DFT results

GaCo₂Ru (Fm3̄m, cubic); DFT-LDA (remark: without LO-TO splitting); highest zone-center phonon: 233 cm-1
Sn₂Au₂InCu (R3m, rhombohedral), fixed AgInAu₂Sn₂ cell; HSEsol; density of states within about 0.2 eV of the Fermi level: 0.282 states/eV per atom
PtRhMoW (Pmmm, orthorhombic); r2SCAN meta-GGA; volume: 14.9 Å³/atom
hexagonal MoTe₂, -1% isotropic strain within the (0001) plane; PBEsol+DMFT; largest lasting moment of a d shell in the paramagnet: 0.000 μB; largest instantaneous moment of a d shell: 1.780 μB
LiBSnO₄ (I4̄, tetragonal); G0W0+BSE; binding energy of the lowest direct exciton: 0.719 eV; energy of the lowest bright exciton: 5.601 eV; refractive index at 589 nm with excitons: 1.781
MgCaLi₂Br₄Cl₂ (P1, triclinic), +1% uniaxial strain parallel to [010]; r2SCAN meta-GGA; energy relative to the unstrained cell: 0.278 meV/atom; uniaxial stress, positive in tension: 0.361 GPa
HfTiN2S (I4mm), -1% biaxial strain in the (001) plane; HSE06 hybrid DFT (remark: without LO-TO splitting); highest zone-center phonon: 700 cm-1
ordered Cd₀.₂₅Zn₀.₇₅Te (P4̄m2, tetragonal), +0.8% isotropic strain within the (001) plane; DFT (PBEsol) (remark: without LO-TO splitting); highest zone-center phonon: 189 cm-1
3R-MoS₂ (R3m, rhombohedral), +3% uniaxial strain parallel to [0001]; GFN1-xTB (tight binding) (remark: doubtful: it relaxed to a cell whose proportions differ from the given one's by over 8%); volume: 18.3 Å³/atom [measured: unstrained MoS2 (R3m): volume = 17.68 Å³/atom (diffraction)]
SnAg₃Ca₂ (R3̄m, rhombohedral); r2SCAN meta-GGA; density of states within about 0.2 eV of the Fermi level: 0.468 states/eV per atom; Drude plasma energy (mean over directions): 4.684 eV; Drude plasma energy (in the basal plane): 4.168 eV; Drude plasma energy (along c): 5.574 eV; resistivity times mean free path, ρλ (mean over directions): 15.51 10⁻¹⁶ Ω m²; resistivity times mean free path, ρλ (in the basal plane): 18.42 10⁻¹⁶ Ω m²
PdKRbBrCl₃ (Pm, monoclinic); vdW-DF2; electron effective mass: 0.94 m_e
Cu₂AgPS₄ (Pmn2₁, orthorhombic), -0.8% isotropic strain within the (001) plane; DFT (PBEsol) (remark: without LO-TO splitting); highest zone-center phonon: 499 cm-1
IrLaAs (I4₁md, tetragonal), +1% isotropic strain within the (100) plane; PET-MAD-S 1.6 (machine-learned potential); volume: 22.3 Å³/atom
Ti₂SnTe₆ (P3̄1m, trigonal); r²SCAN+D3(BJ); density of states within about 0.2 eV of the Fermi level: 0.541 states/eV per atom
CsI₂ (C2/m, monoclinic), +6.75% shear, axes [010] and [100]; MACE-MPA-0+D3(BJ) (machine-learned potential) (remark: without LO-TO splitting); highest zone-center phonon: 174 cm-1
ZnCd₅S₄Se₂ (Cm, monoclinic); r²SCAN+SOC (remark: doubtful: it includes the strain energy of another functional's geometry); formation energy: -0.81 eV/atom